Computed values

At the r²SCAN level, the (1 1 1) facet of tetragonal AcIr2Zn4 [No. 136] shows an electron work function of 3.50 eV. According to the study of a defect (r²SCAN, against HSE06's band edges, with one trapped carrier's self-interaction removed), a substitutional Y impurity at the Zr site (Y_Zr) in rhombohedral magnesium zirconium trioxide [No. 161] has a mid-gap defect formation energy in the most favourable chemical-potential limit of 0.17 eV. At the r²SCAN level, monoclinic Ca2TiWO6 [No. 14] shows a total magnetic moment per atom of 0.00 μB per atom. At the RPBE level, tetragonal BaAg12 [No. 139] (remark: relaxed again to a volume 8% larger than its try's) shows an E_ad of H using RPBE of 0.01 eV, an OH adsorption energy (RPBE) of -0.62 eV and a ΔE_H* − ΔE_OH* from RPBE of 0.63 eV. At the r²SCAN+rVV10 level, tetragonal Zn4BeS5 [No. 82] shows a shear modulus μ of 41 GPa and an elastic modulus (E) of 105 GPa. According to an optimally tuned hybrid (PBE-based, with a spin-orbit correction), monoclinic BEL [No. 15] has an excess of the minimum direct energy gap over E_g as predicted by the optimally tuned hybrid of 0.02 eV. At the HSE level, SrGd2O4 [Pnma] shows a total magnetic moment per atom of 0.00 μB per atom. According to r²SCAN, the (210) surface of Ti6IrZn [Pm-3] has an E_surf of 2.04 J/m². At the the study of doping limits (r²SCAN+rVV10, against HSE06's band edges) level, orthorhombic RbCu2TaTe4 [No. 40] shows an n-type doping limit (E_CBM − E_F) of 0.35 eV, a p-type pinning energy relative to the VBM of -0.31 eV and a doping limit (lesser of n-type and p-type) of -0.31 eV. At the r²SCAN+U+rVV10 level, the (001) surface of post-perovskite Fe2O3 [Cmcm] shows an E_surf of 1.32 J/m². Measurements on Fe2O3 (R-3c) find a mean surface energy of 1.35 J/m² (300 K). At the r²SCAN level, the (0 0 1) facet of tetragonal manganese disilicide [No. 123] (slab: large) shows an adsorption energy E_ads of H at the r2SCAN level of -0.46 eV, an adsorption energy E_ads of S at the r2SCAN level of -1.73 eV and a r²SCAN adsorption energy difference ΔE_H* − ΔE_S* of 1.27 eV. At the r²SCAN+rVV10 level, WO(SO4)2 [P21/c] shows a volume per atom of 13.6 Å³ per atom. In experiments on it, the volume is 13.77 Å³/atom (153 K, diffraction).